First-principles data

a (11-20)-oriented BaSrCuO2Br surface (R3m, No. 160) (4.1 Å thick) was studied in DFT-HSE06, where its calculated min. direct gap equals 2.875 eV. a (11-20)-oriented Al2PAs surface (R3m, No. 160) (6.0 Å thick) was studied in HSE06@PBE, where its calculated min. direct gap equals 1.014 eV. Within B3LYP, the (010) surface of In2Ga2AlP5 (indium gallium aluminum phosphide) (Cm, No. 8) (7.9 Å thick) is found to have a calculated min. direct gap of 2.740 eV. Within DFT-PBEsol, a (11-20)-oriented Sn4PbS3Te2 surface (R3m, No. 160) (8.6 Å thick) is found to have a calculated min. direct gap of 0.960 eV. Within HSE06@PBE, the (110) surface of AlAs (aluminum arsenide) (6.0 Å thick) is found to have a calculated min. direct gap of 1.221 eV. When bulk AlAs (F-43m) is measured, the smallest direct gap is 3.1 eV. beta-Si3N4 (P63/m) was studied in GLLB-SC, where its calculated min. direct gap equals 7.342 eV. In the lab, Si3N4 (Fd-3m) shows a band gap of 4.85 eV (powder, soft X-ray emission and absorption). The (010) surface of SrSnO2 (strontium tin oxide) (P21/m, No. 11) (8.9 Å thick) was studied in HSE06@PBE, where its calculated min. direct gap equals 3.100 eV. Within DFT-HSE06, the (11-20) surface of GaAlAs2 (gallium aluminum arsenide) (P3m1, No. 156) (8.0 Å thick) is found to have a calculated min. direct gap of 2.346 eV. A sheet of MoSeTe (P63mc, No. 186) (3L) was studied in HSE06@PBE (remark: doubtful: the step to a band edge, which was taken from another method's bands, may not hold here), where its calculated min. direct gap equals 0.790 eV. The (11-20) surface of MgZnSSe (P3m1) (8.0 Å film) was studied in DFT-r2SCAN, where its calculated min. direct gap equals 3.183 eV. a (11-20)-oriented HfOTe surface (P3m1, No. 156) (5.3 Å thick) was studied in optB88-vdW, where its calculated min. direct gap equals 1.255 eV. The (100) surface of InGaP2 (indium gallium phosphide) (Pmn21, No. 31) (4.0 Å thick) was studied in HSE06@PBE, where its calculated min. direct gap equals 2.530 eV. Experimentally, bulk InGaP2 (alloy, F-43m) has a band gap of 1.9 eV (295 K). a (010)-oriented Ga3PAsSb surface (Imm2, No. 44) (4.1 Å thick) was studied in DFT-HSE06, where its calculated min. direct gap equals 1.640 eV. Within PW91, a (11-20)-oriented TiSiC2 surface (P3m1, No. 156) (4.9 Å thick) is found to have a calculated min. direct gap of 0.550 eV. Within DFT-PBE, the (11-20) surface of CaZn2Sb2 (calcium zinc antimonide) (P-3m1, No. 164) (6.7 Å thick) is found to have a calculated min. direct gap of 0.682 eV. Experiment gives bulk CaZn2Sb2 (P-3m1) a band gap of 0.26 eV (polycrystal, thermal gap from the Seebeck maximum). WMoS4 (tungsten molybdenum sulfide) (Pmmn, No. 59) was studied in HSE06@PBE, where its calculated min. direct gap equals 1.959 eV. Experiment gives Mo0.5W0.5S2 (alloy, P63/mmc) a smallest direct gap of 1.86 eV (300 K, A exciton transition energy, exciton binding not added).